When KSrHfBiO6 (space group P42/mmc) is calculated with LAK, the electron band mass is 0.31 m0.
We ran MS2 on AlB3N3P (space group Imm2, no. 44) and found that its electron band mass is 0.53 m0.
As measured, Si3N4 (amorphous) has an electron mass of 0.5 m_e (film, approximate value). We ran r2SCAN meta-GGA on alpha-Si3N4 (space group P31c, no. 159) and found that its electron band mass is 0.69 m0.
We ran DFT (PBEsol) on tetragonal Cu2S (+1% uniaxial strain along [110]) and found that its electron band mass is 0.29 m0.
When AlB5As6 (space group Amm2, no. 38) is calculated with r2SCAN+D3(BJ), the electron band mass is 0.17 m0.
Experimentally, BaTiO3 (P4mm) has an electron mass of 6.5 m_e. When BaTiO3 (space group Amm2, no. 38) is calculated with GLLB-SC, the electron band mass is 0.88 m0.
Experimentally, CdGa2Se4 (I-4) has an electron mass of 0.14 m_e (single crystal, 13 K, analysis of measured exciton spectra). When defect chalcopyrite CdGa2Se4 is calculated with mBJ, the electron band mass is 0.22 m0.
When ZrGeSi2O8 (space group C2/m) is calculated with r2SCAN meta-GGA, the electron band mass is 1.10 m0.
We ran DFT (PBEsol) on La3Y3TaNbO14 (space group P1, no. 1) (+1.6% biaxial strain in the (001) plane) (remark: doubtful) and found that its electron band mass is 1.67 m0.
We ran DFT (PBEsol) on HfSn3O8 (space group Pmmm, no. 47) (at 4.5 GPa) and found that its electron band mass is 0.21 m0.
We ran DFT (PBEsol) on Li6CaCl8 (space group Fm-3m, no. 225) and found that its electron band mass is 0.45 m0.
When Sr3AsSb (space group Pm-3m) (at 0.5 GPa) is calculated with revTPSS, the electron band mass is 0.05 m0.
When ScBiAl2O6 (space group R3) (-0.8% uniaxial strain along [1-100]) is calculated with DFT (PBE), the electron band mass is 0.64 m0.
We ran GLLB-SC on Cd3Hg3Be5ZnS12 (space group P31m, no. 157) and found that its electron band mass is 0.23 m0.
When Pb2ZrHfO6 (space group P4/mmm, no. 123) is calculated with DFT (PBE) (remark: doubtful), the electron band mass is 0.28 m0.
When Hf2N2S (space group P63/mmc, no. 194) (-1.5% biaxial strain in the (0001) plane) is calculated with r2SCAN+rVV10, the electron band mass is 0.42 m0.
We ran DFT-LDA on ordered Cd0.75Zn0.25Te (space group Cm, no. 8) (-3% biaxial strain in the (001) plane) and found that its electron band mass is 0.07 m0.
When CaCl2-type CaBr2 (-2.4% biaxial strain in the (100) plane) is calculated with vdW-DF-cx, the electron band mass is 0.82 m0.
We ran revTPSS on a 2D slab of ordered W0.5Mo0.5Te2 (+2.4% biaxial strain in its plane) and found that its electron band mass is 0.37 m0.
We ran DFT (PBE) on ordered Si1.5Ge1.5N4 (space group Pm, no. 6) (+1% biaxial strain in the (001) plane, other dimensions held) and found that its electron band mass is 0.36 m0.
When KScF4 (space group I-4m2, no. 119) is calculated with DFT (PBEsol), the electron band mass is 2.64 m0.
We ran DFT (PBE) on KLiTa2O6 (space group R3, no. 146) (+2.4% biaxial strain in the (0001) plane) and found that its electron band mass is 0.73 m0.
We ran DFT (PBE) on Al3As2Sb (space group Cm, no. 8) and found that its electron band mass is 0.10 m0.
We ran GFN1-xTB (tight binding) on Ti3SnO8 (space group C2/m, no. 12) (-1.2% biaxial strain in the (001) plane) and found that its electron band mass is 1.13 m0.
When Hf2ZrS6 (space group P-3m1) is calculated with DFT (PBE), the electron band mass is 0.59 m0.
We ran DFT (PBE) on Al3BN4 (space group Cmc21) and found that its electron band mass is 0.57 m0.
When Zn2HfGeO6 (space group R3, no. 146) is calculated with DFT (PBE), the electron band mass is 0.30 m0.
When Ge2SbAsS5 (space group P3m1, no. 156) is calculated with DFT-LDA, the electron band mass is 0.44 m0.
When Ba2TiPbO6 (space group Fm-3m, no. 225) is calculated with DFT (PBEsol), the electron band mass is 0.37 m0.
We ran DFT (PBE) on Ge2ZrTiO6 (space group I4mm, no. 107) and found that its electron band mass is 0.43 m0.
We ran DFT (PBE) on a sheet of HfZrSiGeTe8 (+2% uniaxial strain along a shortest lattice vector) and found that its electron band mass is 0.37 m0.
Experimentally, unstrained SiC (alpha, wurtzite, P63mc) has an electron mass of 0.6 m_e (300 K). When 27R-SiC (+2% uniaxial strain along [1-100], other dimensions held) is calculated with DFT-LDA, the electron band mass is 0.38 m0.